Calculated properties

HfNbO6Sr2 (space group P4/m, No. 83) by MACE-MPA-0 (machine-learned potential) (remark: without LO-TO splitting) → top optical phonon 673 cm-1
Al2InO6Y (space group R32, No. 155), on the lattice of LaYAl2O6 by PBEsol (remark: without LO-TO splitting) → top optical phonon 691 cm-1
sylvite (potassium chloride) by PBE (remark: without LO-TO splitting) → top optical phonon 126 cm-1; vs experiment: highest zone-centre phonon = 145.4 cm⁻¹
Au2CuNi3Sn6 (space group P-3m1, No. 164) by PET-OMat-S (machine-learned potential) (remark: without LO-TO splitting) → top optical phonon 242 cm-1
half-Heusler PtSbSc by PBEsol (remark: without LO-TO splitting) → top optical phonon 229 cm-1
B1 scandium monosulfide by LDA (remark: without LO-TO splitting) → top optical phonon 342 cm-1
Ba2CrO6Ti (space group P4/mmm, No. 123) by SevenNet-l3i5 (machine-learned potential) (remark: without LO-TO splitting) → top optical phonon 474 cm-1
Au2PdSn3 (space group P-3m1, No. 164) by MACE-MPA-0 (machine-learned potential) (remark: without LO-TO splitting) → top optical phonon 174 cm-1
Cd2Zn2S3Se (space group P3m1), +3% biaxial strain in the (0001) plane by Stillinger-Weber (force field) (remark: without LO-TO splitting) → top optical phonon 460 cm-1
ordered W0.5Mo0.5Te2, atomically thin sheet, -1.6% biaxial strain in its plane by PBE (remark: without LO-TO splitting) → top optical phonon 281 cm-1
sinoite (disilicon dinitride oxide), +3% biaxial strain in the (001) plane by MACE-MPA-0 (machine-learned potential) (remark: without LO-TO splitting) → top optical phonon 963 cm-1
ordered Hg0.5Zn0.5Te (space group R3m, No. 160), +3% biaxial strain in the (0001) plane, other dimensions held by PET-OMAD-S (machine-learned potential) (remark: without LO-TO splitting) → top optical phonon 164 cm-1
HgGaAlTe4 (space group I-4) by PET-OMAD-S (machine-learned potential) (remark: without LO-TO splitting) → top optical phonon 326 cm-1
ordered Hg0.5Zn0.5Se (space group R3m, No. 160), +2% biaxial strain in the (0001) plane by PBEsol (remark: without LO-TO splitting) → top optical phonon 208 cm-1
CdSnO2 (space group P4mm), at 2 GPa by r2SCAN+D3(BJ) (remark: without LO-TO splitting) → top optical phonon 505 cm-1
trigonal tellurium, +2% biaxial strain in the (0001) plane, other dimensions held by r2SCAN (remark: without LO-TO splitting) → top optical phonon 145 cm-1; vs experiment: unstrained Te (crystalline tellurium, P3121): highest zone-centre phonon = 142 cm⁻¹ (Raman scattering)
K2TaNbO6 (space group P4/mmm) by SevenNet-0 (machine-learned potential) (remark: without LO-TO splitting) → top optical phonon 829 cm-1
NbScSi2 (space group Pmn2_1, No. 31), +1.2% biaxial strain in the (010) plane by PET-MAD-S 1.6 (machine-learned potential) (remark: without LO-TO splitting) → top optical phonon 410 cm-1
ordered AlP0.5As0.5 (space group P-4m2, No. 115) by PET-OMAD-S (machine-learned potential) (remark: without LO-TO splitting) → top optical phonon 409 cm-1
ordered In0.25Ga0.5Al0.25Sb (space group Pmm2, No. 25), at 6 GPa by PBEsol (remark: without LO-TO splitting) → top optical phonon 353 cm-1
BiO3V (space group R3m, No. 160) by SevenNet-0 (machine-learned potential) (remark: without LO-TO splitting) → top optical phonon 464 cm-1
In2ScBN4 (space group Cm) by MACE-MPA-0 (machine-learned potential) (remark: without LO-TO splitting) → top optical phonon 873 cm-1
Ruddlesden–Popper Ba3O7Sn2 by PBE (remark: without LO-TO splitting) → top optical phonon 616 cm-1
Au2InPd (space group P4/mmm, No. 123), -2% biaxial strain in the (001) plane by PBEsol (remark: without LO-TO splitting) → top optical phonon 165 cm-1